DFT results

MACE-MPA-0 (machine-learned potential) predicts that SrLa2YRu [P4/mmm] (remark: without LO-TO splitting) has an ω_max(Γ) of 142 cm-1.
r2SCAN+D3(BJ) gives orthorhombic Sb2Se3 [Pnma] (-2% biaxial strain in the (010) plane) (remark: without LO-TO splitting) an ω_max(Γ) of 229 cm-1. When Sb2Se3 (Pnma) is measured, the highest zone-centre phonon is 213 cm⁻¹ (at 300 K, by Raman spectroscopy, on a single crystal).
EAM (force field) predicts that Al4AuCu [I422] (remark: without LO-TO splitting) has an ω_max(Γ) of 260 cm-1.
PET-OMat-S (machine-learned potential) gives Al2Ga3Ru [R-3m, no. 166] (remark: without LO-TO splitting) an ω_max(Γ) of 336 cm-1.
GGA-PBEsol predicts that AuCuMgZn [F-43m, no. 216] (remark: without LO-TO splitting) has an ω_max(Γ) of 262 cm-1.
HSE gives AuCNb2 [P63/mmc, no. 194] (remark: without LO-TO splitting) an ω_max(Γ) of 665 cm-1.
PET-OMat-S (machine-learned potential) gives AuGa5Te8 [P-42m, no. 111] (remark: without LO-TO splitting) an ω_max(Γ) of 219 cm-1.
MACE-MPA-0+D3(BJ) (machine-learned potential) gives BaHPZn [P3m1, no. 156] (remark: without LO-TO splitting) an ω_max(Γ) of 1112 cm-1.